| Formula | Space group | Case | expt. | Method | Remark | top zone-centre optical mode [1/cm] |
|---|---|---|---|---|---|---|
| tetragonal InZnTiHf | #99 | biaxial ε∥ = +2.4%, (001) plane | - | DFT-HSE06 | without LO-TO splitting | 223 |
| tetragonal ZnNb₂ | #129 | - | - | DFT-HSE06 | without LO-TO splitting | 219 |
| rock-salt PbSe | - | -2.4% [111] uniaxial strain | unstrained PbSe (Fm-3m): zone-centre TO phonon 5.4 meV (far-infrared reflection) | PET-OMAD-S (machine-learned potential) | without LO-TO splitting | 59 |
| hexagonal NaBrF₂ | #194 | - | - | r2SCAN+D3(BJ) | without LO-TO splitting | 524 |
| orthorhombic SiGe | #44 | biaxial ε∥ = -1.6%, (001) plane | Si0.5Ge0.5 (diamond-type random alloy, Fd-3m): highest zone-centre phonon 490 cm⁻¹ (film, 300 K, Raman scattering) | DFT-r2SCAN | without LO-TO splitting | 483 |
| orthorhombic K₂TeS₂ | #36 | same cell size and shape as Rb₂TeS₂ | - | DFT-r2SCAN | without LO-TO splitting | 338 |
| tetragonal TlCdCsF₄ | #107 | - | - | DFT-HSE06 | without LO-TO splitting | 373 |
| Cu2Sb-type AlMnGe | #129 | 15 GPa | - | DFT-r2SCAN | without LO-TO splitting | 392 |
| orthorhombic Y₄AsBiSb₂ | #65 | biaxial ε∥ = -2.4%, (001) plane | - | DFT-PBEsol | without LO-TO splitting | 211 |
| orthorhombic Hf₃B₄ | #71 | - | - | DFT-HSE06 | without LO-TO splitting | 750 |
| trigonal Hg₅MgS₂Te₄ | #156 | - | - | MACE-MPA-0 (machine-learned potential) | without LO-TO splitting | 255 |
| trigonal SrAs₂O₆ | #162 | - | - | DFT-PBEsol | without LO-TO splitting | 727 |
| tetragonal Sr₃CaS₄ | #123 | under biaxial strain of +3% in the (100) plane, other dimensions fixed | - | DFT-PBEsol | without LO-TO splitting | 255 |
| hexagonal Mo₂WSe₂Te₄ | #187 | under biaxial strain of -4.5% in the (0001) plane, other dimensions fixed | - | r2SCAN+rVV10 | without LO-TO splitting | 309 |
| TiNiIrSn | I-4m2 | - | - | DFT-PBEsol | doubtful: differences from other cells or methods may come from unequal k-meshes, smearings or other settings; without LO-TO splitting | 256 |
| tetragonal SnMgCuAgTe₄ | #82 | - | - | MACE-MPA-0 (machine-learned potential) | without LO-TO splitting | 225 |
| LiVTe2 | P63/mmc | - | - | DFT-r2SCAN | without LO-TO splitting | 332 |
| hexagonal MnCd₂S₃ | #186 | - | - | DFT-r2SCAN | not the ground state; without LO-TO splitting | 324 |
| monoclinic Zr₂P₂O | #12 | - | - | DFT-r2SCAN | without LO-TO splitting | 599 |
| trigonal SrGeSeO₆ | #149 | - | - | DFT-PBEsol | without LO-TO splitting | 710 |
| trigonal HfLaSbO₆ | #149 | - | - | DFT-PBEsol | without LO-TO splitting | 643 |
| tetragonal AlCuF₄ | #82 | - | - | DFT-PBEsol | without LO-TO splitting | 754 |
| tetragonal PtTiZr | #129 | - | - | HSE03 | without LO-TO splitting | 299 |
| orthorhombic CdSrO₂ | #62 | - | - | r2SCAN+D4 | without LO-TO splitting | 548 |